First-principles data

compound & space group & system & measured & method & remark & result \\
\hline
VTiO4 & P-42_1m & +1.5% biaxial strain in the (001) plane & - & GGA-PBE & - & N(E) within ~0.4 eV of EF 0.391 states/eV per atom; spin polarization ratio near the Fermi energy 92.73 %; largest on-site spin moment 0.937 μ_B; strain energy 5.138 meV per atom; avg. in-plane stress (+ = tension) 5.151 GPa \\
SnGe4Si7 & Cm & - & - & mBJ & - & reciprocal of the direction-averaged inverse hole effective mass 0.200 m_e \\
Si & Ia-3 & +3% biaxial strain in the (001) plane & - & EDIP (force field) & - & lowest Γ-point phonon frequency excluding acoustic modes (imaginary reported as negative) 62.19 1/cm \\
indium monoselenide & - & sheet, -1.5% biaxial strain in its plane & - & GGA-PBE & - & E_vac − E_CBM 4.32 eV \\
ZrAg & P4/mmm & - & - & PET-MAD-S 1.6 (machine-learned potential) & - & formation energy per atom -0.01 eV atom⁻¹ \\
PbB2CGe & Ima2 & at 6 GPa & - & GGA-PBE & doubtful & N(E) within ~0.2 eV of EF 0.157 states/eV per atom \\
cubic strontium fluoride & Fm-3m & +1% biaxial strain in the (001) plane & unstrained SrF2 (Fm-3m): volume 15.54 Å³/atom (diffraction) & MACE-MPA-0 (machine-learned potential) & - & volume 17.2 Å^3/atom \\
B2NAs & Pm & - & - & PET-MAD-S 1.6 (machine-learned potential) & doubtful: it relaxed to a cell whose proportions differ from the given one's by over 8% & volume 10.1 Å^3/atom \\